First-principles data

According to r²SCAN, KSr(CO₃)F (space group #187) (remark: has imaginary modes; without LO-TO splitting) has a top zone-centre optical mode of 1442 cm-1. According to r²SCAN, TiAsTe (space group #71) (remark: without LO-TO splitting) has a top zone-centre optical mode of 294 cm-1. According to r²SCAN, RuP₃O₉ (space group #14) (remark: without LO-TO splitting) has a top zone-centre optical mode of 1304 cm-1. At the r²SCAN+U level, Ba₃BiFe₂O₈ (space group #164) (remark: has imaginary modes; without LO-TO splitting) shows a top zone-centre optical mode of 731 cm-1. According to r²SCAN, half-Heusler LiMgAs (remark: without LO-TO splitting) has a top zone-centre optical mode of 327 cm-1. According to r²SCAN, K₂LiVO₄ (space group #12) (remark: without LO-TO splitting) has a top zone-centre optical mode of 882 cm-1. At the r²SCAN level, Sr₃VN₃ (space group #63) (remark: without LO-TO splitting) shows a top zone-centre optical mode of 753 cm-1. In experiments on Ba2CoWO6 (Fm-3m), the highest zone-centre phonon is 800 cm⁻¹ (powder, Raman). According to PBEsol+U, Ba₂CoWO₆ (space group #225) (remark: without LO-TO splitting) has a top zone-centre optical mode of 806 cm-1. According to r²SCAN, HfTi₂Pd₄Sb₄ (space group #121) (remark: without LO-TO splitting) has a top zone-centre optical mode of 243 cm-1. At the r²SCAN+U level, V₄OF₁₁ (space group #1) (remark: without LO-TO splitting) shows a top zone-centre optical mode of 833 cm-1. At the r²SCAN level, ZnAs₂ (space group #98) (remark: without LO-TO splitting) shows a top zone-centre optical mode of 267 cm-1. At the r²SCAN+U level, Pb₂MnTeO₆ (space group #225) (remark: has imaginary modes; without LO-TO splitting) shows a top zone-centre optical mode of 692 cm-1. According to r²SCAN, CaSc₂HfS₆ (space group #146) (remark: without LO-TO splitting) has a top zone-centre optical mode of 355 cm-1. According to r²SCAN+rVV10, Ag₂HgSiSe₄ (space group #121) (remark: has imaginary modes; without LO-TO splitting) has a top zone-centre optical mode of 411 cm-1. At the r²SCAN level, SrIr₂P₂ (space group #154) (remark: without LO-TO splitting) shows a top zone-centre optical mode of 491 cm-1. At the r²SCAN level, Lu6Si4O17 (space group P2/c) (remark: without LO-TO splitting) shows a top zone-centre optical mode of 1042 cm-1.